First-principles data

With SevenNet-0 (machine-learned potential), we obtain for AlCuF$_6$ [R-3] (remark: without LO-TO splitting) a top zone-centre optical mode of 573 cm-1.

With PBEsol, we obtain for Hf3ZrO8 [P2/m] a calculated band gap of 3.77 eV.

With PET-OMat-S (machine-learned potential), we obtain for In$_4$IrRhSr$_2$ [Amm2] a K$_0$ of 48 GPa.

Calculations on AlCuSe$_2$ [P3m1] with PET-MAD-S 1.6 (machine-learned potential) yield a lowest zone-center optical phonon frequency (negative if imaginary) of 56.83 cm-1.

As measured, unstrained CdF4Rb2 (K2NiF4 type, I4/mmm) has a = 4.414, c = 13.98 Å. With r2SCAN, we obtain for CdF$_4$Rb$_2$ [I4/mmm] (-0.8% biaxial strain in the (001) plane) a cell length a of 4.375 Å, a c lattice constant of 13.98 Å, a ρ of 4.460 g/cm3, an average nearest-neighbor distance of 2.353 Å, a shortest Cd nearest-neighbour distance of 2.188 Å and a maximum distance from Cd to its first-shell neighbors of 2.223 Å.

With r2SCAN+D3(BJ)-ATM, we obtain for La$_2$O$_7$Ti$_2$ [C2/m] an E$_{form}$ of -3.57 eV per atom.

With r2SCAN, we obtain for ScSbSe3 [P21/m] (+2% uniaxial strain along [100], other dimensions held) a calculated minimum direct energy gap of 1.078 eV.

Calculations on Cd$_2$PbS$_3$ [Imm2] (+4.5% uniaxial strain along [001], other dimensions held) with LDA yield a calculated band gap of 1.62 eV.

Calculations on Al$_5$In$_2$Sb$_7$ [R3m] with MACE-MPA-0 (machine-learned potential) yield an E$_{form}$ of -0.14 eV per atom.

Calculations on GeTa [P-6m2] with r2SCAN yield an E$_{form}$ of -0.12 eV per atom.

With r2SCAN, we obtain for Li$_2$Na$_2$O$_4$Sn [C2/m] a lowest zone-center optical phonon frequency (negative if imaginary) of 156.8 cm-1, a ⟨ε$_∞$⟩ of 2.953 and a n$_{avg}$ (long-wavelength limit, mean over directions) of 1.718.

Calculations on CrIr$_3$ [Pm-3m] with vdW-DF yield a net magnetization of 0.33 μ_B/atom.

Calculations on AsC$_2$Hf$_4$Si [P-6m2] with r2SCAN yield a volume per atom of 15.7 A^3/atom.

With r2SCAN+D3(BJ), we obtain for Li$_3$PS$_4$ [I-42m] a static dielectric constant κ of 6.4.

With PBEsol+SOC, we obtain for Fe$_2$Pt [Cmmm] (on the lattice of Fe2Co) a DOS within ~0.2 eV of E$_F$ of 1.175 states/eV per atom, a largest on-site spin moment of 2.341 Bohr magnetons and a maximum absolute site-resolved orbital moment m$_{orb}$ of 0.067 Bohr magnetons.

Calculations on PbTa$_2$ [I4/mmm] with PET-MAD-S 1.6 (machine-learned potential) yield a Hill shear modulus of 56.08 GPa, a Hill-averaged Young's modulus of 147.6 GPa, an elastic tensor component C$_{11}$ of 223.0 GPa, an elastic tensor component C$_{12}$ of 138.4 GPa, an elastic tensor component C$_{13}$ of 82.57 GPa and an elastic tensor component C$_{33}$ of 175.4 GPa.

With r2SCAN, we obtain for ordered Cs$_{0.5}$Rb$_{0.5}$AuF$_4$ [Imm2] a volume per atom of 18.0 A^3/atom.

Calculations on S$_4$Te$_3$Zn$_7$ [R3m] with HSE06 yield a calculated minimum direct energy gap of 1.144 eV and a hole effective mass (harmonic mean over directions) of 0.323 m₀.

Calculations on As$_4$HgIn$_4$O [R3m] with PBEsol yield a lowest zone-center optical phonon frequency (negative if imaginary) of -40.93 cm-1.

Experimentally, GaPd (P213) has a volume of 14.68 Å³/atom (295 K, diffraction). With HSE06, we obtain for GaPd [Pm-3m] a volume per atom of 14.7 A^3/atom.

Experiment gives Pd2Si (P-62m) a formation enthalpy of -240.2 kJ/mol. With r2SCAN, we obtain for Pd$_2$Si [Fm-3m] an E$_{form}$ of -0.63 eV per atom.

With HSE06, we obtain for Zn2Mg2SeTe3 [R3m] (-2% uniaxial strain along [11-20]) a cell length a of 4.369 Å, a c lattice constant of 43.13 Å, a ρ of 4.544 g/cm3, an average nearest-neighbor distance of 2.625 Å, a shortest Se nearest-neighbour distance of 2.477 Å and a maximum distance from Se to its first-shell neighbors of 2.624 Å.

With WC, we obtain for Cr2CoAl3 [P4/mmm] (remark: not the ground state) a calculated band gap of 0.00 eV.

Calculations on NbSi$_4$Ti [F222] with PBEsol yield an electrical resistivity at 300 K of 11.4 μΩ cm.

Calculations on KNaO$_4$Os [I-4] with optPBE-vdW yield a conduction-band effective mass of 2.84 m₀.

Calculations on HfNi [P4/nmm] with HSE06 yield a volume per atom of 16.2 A^3/atom.

With HSE06, we obtain for InY$_2$Zn [P4/mmm] (-1.2% uniaxial strain along [001]) (remark: without LO-TO splitting) a top zone-centre optical mode of 160 cm-1.

Calculations on zinc-blende BN (+3.6% uniaxial strain along [001]) with HISS yield a lowest zone-center optical phonon frequency (negative if imaginary) of 1060 cm-1.

Calculations on ordered ZrSi$_{0.5}$Ge$_{0.5}$O$_4$ [I-4] with HSE06 yield a calculated band gap of 5.95 eV.

With vdW-DF-cx, we obtain for AlBaCa$_2$ [P4/mmm] a DOS within ~0.2 eV of E$_F$ of 1.148 states/eV per atom and a mean Fermi velocity ⟨v$_F$⟩ of 3.153 10⁵ m/s.

Calculations on c-N$_4$Zr$_3$ [I-43d] with PET-OMat-S (machine-learned potential) yield a lowest zone-center optical phonon frequency (negative if imaginary) of 120.7 cm-1.

Calculations on Pb6SnTe7 [R-3m] with r2SCAN yield an isotropic average of the lattice thermal conductivity tensor at 300 K of 0.806 W/m·K, a lattice contribution to the thermal conductivity normal to the c axis at 300 K of 0.784 W/m·K, a c-axis lattice thermal conductivity at 300 K of 0.850 W/m·K and a direction-averaged lattice contribution to the thermal conductivity at 300 K with every element isotopically pure of 0.807 W/m·K.